First-principles data

When rhombohedral K₄CdAs₂ [R3̄m] is calculated with evGW@r²SCAN, the theoretical minimum vertical band gap is 1.996 eV.
When monoclinic MgHg₂STe₂ [Cm] (at 2 GPa) is calculated with GGA-PBEsol (remark: doubtful: the gap is so narrow that the bands may be crossed or inverted), the theoretical minimum vertical band gap is 0.130 eV.
When Cs2NiBi2 [Cmcm] (on the lattice of Cs2PdBi2) is calculated with HSE, the theoretical minimum vertical band gap is 1.305 eV.
When Ba2SrIn2As4 [C2/m] (+2.4% biaxial strain in the (001) plane) is calculated with HSE, the theoretical minimum vertical band gap is 0.630 eV, the energy difference ΔE with respect to the unstrained lattice is 8.566 meV/atom and the direction-averaged in-plane stress σip (positive for tension) is 1.854 GPa.
When cubic Fr₂PtF₆ [Fm3̄m] (on the lattice of Fr2NiF6) is calculated with HSE, the theoretical minimum vertical band gap is 5.080 eV and the median optical excitation energy is 13.81 eV.
When monoclinic C₂₂H₁₄N₂ [P2₁/c] (at 2 GPa) is calculated with r²SCAN+D3(BJ), the theoretical minimum vertical band gap is 2.151 eV.
When PbSnSe2 [P-1] is calculated with r²SCAN+rVV10, the theoretical minimum vertical band gap is 0.965 eV.
We ran GW (G0W0@PBE) on anatase (TiO₂) (-1% biaxial strain in the (001) plane) and found that its theoretical minimum vertical band gap is 4.048 eV. In experiments on unstrained TiO2 (anatase, I41/amd), the smallest direct gap is 3.5 eV.
When MgBe4SSe4 [R3m] is calculated with DD-r²SCANH, the theoretical minimum vertical band gap is 4.467 eV.
We ran HSEsol on C3H5N9 [P-1] and found that its theoretical minimum vertical band gap is 4.732 eV and its direction-averaged hole mass mh (harmonic mean) is 5.098 m₀.
When chalcopyrite-type CuPN₂ is calculated with PBEsol+D3, the theoretical minimum vertical band gap is 1.958 eV.
We ran PBE0 on tetragonal Pb₂CdSnS₄ [P4mm] (+1% biaxial strain in the (001) plane) and found that its theoretical minimum vertical band gap is 1.088 eV.
We ran vdW-DF3-opt1 on trigonal Ga₅Al₃TeSe₇ [P3m1] (-0.75% biaxial strain in the (0001) plane) and found that its theoretical minimum vertical band gap is 0.400 eV.
When ZrPt2SSe5 [P3m1] is calculated with HSE06+D3(BJ), the theoretical minimum vertical band gap is 1.315 eV.
We ran r²SCAN0 on C6H8N2O2 [P21/c] (+1% biaxial strain in the (010) plane) and found that its theoretical minimum vertical band gap is 4.239 eV.
When rhombohedral Cd₃Sn₂SSe₄ [R3m] is calculated with HSE, the theoretical minimum vertical band gap is 1.168 eV.
When YGaB2O6 [R-3] is calculated with HSE12s, the theoretical minimum vertical band gap is 7.592 eV and the direction-averaged hole mass mh (harmonic mean) is 2.184 m₀.
When Rb2MgCl2Br2 [I4/mmm] is calculated with HSE, the theoretical minimum vertical band gap is 5.791 eV.
When Li7SbO6 [R3] is calculated with rVV10, the theoretical minimum vertical band gap is 3.949 eV.
When triclinic C₁₆H₁₆N₂S₄ [P1̄] (at 2 GPa) is calculated with DFT-LDA, the theoretical minimum vertical band gap is 1.619 eV.
We ran mBEEF on trigonal WInO₄ [P3̄m1] (-3% biaxial strain in the (10-10) plane, other dimensions held) and found that its theoretical minimum vertical band gap is 3.916 eV.
We ran DD-RSH-CAM on PtHgF6 [R-3] (+1.6% uniaxial strain along [0001], other dimensions held) and found that its theoretical minimum vertical band gap is 6.046 eV.
When Ba2BiSbO2Te3 [Cm] is calculated with HSE, the theoretical minimum vertical band gap is 1.469 eV.
When monoclinic C₂P₂O₆S₂ [C2/c] (at 6 GPa) is calculated with r²SCAN+D3(BJ), the theoretical minimum vertical band gap is 1.974 eV.
When rhombohedral Ag₃AsO₄ [R3c] is calculated with GGA-PBEsol (remark: doubtful: the gap is so narrow that the bands may be crossed or inverted), the theoretical minimum vertical band gap is 0.183 eV. As measured, Ag3AsO4 (P-43n) has a band gap of 1.55 eV (powder, diffuse reflectance).
When double perovskite La₂ZnPtO₆ is calculated with HSE, the theoretical minimum vertical band gap is 3.376 eV.
When C32H22O2 [P21/c] (at 2 GPa) is calculated with SCC-DFTB+LJ (tight binding), the theoretical minimum vertical band gap is 2.203 eV.
We ran r²SCAN0 on delafossite CuAlO₂ [R3̄m] (-2% uniaxial strain along [0001]) and found that its theoretical minimum vertical band gap is 4.994 eV.
We ran HSE06+D3 on monoclinic C₁₀H₆Al₂F₄N₄ [C2/m] and found that its theoretical minimum vertical band gap is 4.912 eV and its direction-averaged hole mass mh (harmonic mean) is 3.372 m₀.
When monoclinic C₃H₅ClN₂Se [P2₁/c] is calculated with PBE0, the theoretical minimum vertical band gap is 5.962 eV.
We ran HSE on orthorhombic InSc₃N₄ [Imm2] and found that its theoretical minimum vertical band gap is 2.705 eV.
We ran r²SCAN on argyrodite Li₆PO₅Br and found that its theoretical minimum vertical band gap is 6.276 eV.